First-principles data

diffusion Monte Carlo on cohesion (with LDA's fixed nodes) predicts that rhombohedral KIO3 [R3m] has an atomisation energy per atom calculated with diffusion QMC of 3.00 eV atom⁻¹.
r2SCAN meta-GGA gives TcMnAs [Pnma] a largest local moment of 3.95 μB, a μ0M of 0.00 T, a magnitude of the spin polarization at the Fermi level of 0.0 % and a FM stabilisation energy against the most favourable competing order of -84 meV per magnetic atom.
r2SCAN meta-GGA predicts that BaCuScS3 [No. 63] has a calculated density of 4.43 g/cc, a formation energy with respect to competing phases of -76 meV per atom and a cohesive energy of the solid of 5.03 eV atom⁻¹.
r²SCAN+U gives Ca4Mn2RuO9 [No. 1] a calculated density of 4.38 g/cc and a formation energy with respect to competing phases of 90 meV per atom.
When Al2TiO5 (Cmcm) is measured, the formation enthalpy is -2625.5 kJ/mol (298 K). r²SCAN+rVV10 predicts that Al2TiO5 [No. 38] has a ΔEf of -3.33 eV atom⁻¹.
r²SCAN+rVV10 predicts that Bi2Sc2Hf3S12 [No. 12] has a calculated density of 5.22 g/cc, a formation energy with respect to competing phases of 45 meV per atom and a cohesive energy of the solid of 5.22 eV atom⁻¹.
r²SCAN+rVV10 predicts that TlBS3 [P21/c] has a ΔEf of -0.46 eV atom⁻¹.
Measurements on YMo6S8 (R-3) find a band gap of 0 eV (a metal, no gap). r2SCAN meta-GGA predicts that Chevrel-phase YMo6S8 [R-3] has a theoretical E_gap of 0.00 eV.
vdW-DF3-opt2 gives LiLaO [No. 129] a total magnetic moment per atom of 0.00 μB/atom.
r²SCAN+U predicts that RbNiAuF6 [No. 82] has an average volume per atom of 16.5 Å^3/atom.
GGA-PBE gives NaLiWO4 [No. 63] an average volume per atom of 14.2 Å^3/atom.
r²SCAN+rVV10 gives CsNaHfTe3 [C2/c] an elastic shear modulus of 9 GPa and a Young's modulus E of 23 GPa.
r2SCAN meta-GGA gives Ra2YGaTe5 [No. 2] an average volume per atom of 38.0 Å^3/atom.
r²SCAN+U predicts that calcite-type CrBO3 has a theoretical E_gap of 2.71 eV.
r2SCAN meta-GGA predicts that Y5CAs3 [R3m] (no spin) has a ΔEf of -1.24 eV atom⁻¹.
r²SCAN+rVV10 predicts that Rb2NaInBr6 [No. 225] has a ΔEf of -1.58 eV atom⁻¹.
r²SCAN+U+rVV10 gives Cr2VO3(OH)3 [No. 8] a largest local moment of 2.42 μB, a μ0M of 0.00 T and a FM stabilisation energy against the most favourable competing order of -7 meV per magnetic atom.
In experiments on AgAlTe2 (I-42d), the band gap is 2.27 eV (chalcopyrite, 300 K). HSE06 hybrid DFT gives AgAlTe2 [I-42d] a theoretical Eg (direct) of 2.12 eV.
r2SCAN meta-GGA predicts that antifluorite K2ReCl6 has a total magnetic moment per atom of 0.00 μB/atom.
r²SCAN+rVV10 predicts that ZrH2Si2O5 [No. 5] has a total magnetic moment per atom of 0.00 μB/atom.
optB86b-vdW predicts that AgPb2Au3S4 [No. 2] has a ΔEf of -0.24 eV atom⁻¹.
Experimentally, SiO2 (P42/mnm) has an optical gap of 8.75 eV (single crystal, 290 K, optical absorption threshold). G₀W₀@r²SCAN gives SiO2 [Ama2] (start: r²SCAN) a smallest vertical quasi-particle gap at the G₀W₀ level with an r²SCAN reference of 9.68 eV and a smallest vertical gap minus band gap by single-shot GW on r2SCAN orbitals of 0.00 eV.
GGA-PBE predicts that ScTa4B4C [No. 71] has a calculated density of 11.71 g/cc, a cohesive energy of the solid of 7.71 eV atom⁻¹ and a N(EF) of 0.25 per eV per atom.
r²SCAN+U+rVV10 gives Mn4AsCl5 [No. 12] a largest local moment of 4.49 μB, a μ0M of 0.00 T and a FM stabilisation energy against the most favourable competing order of -66 meV per magnetic atom.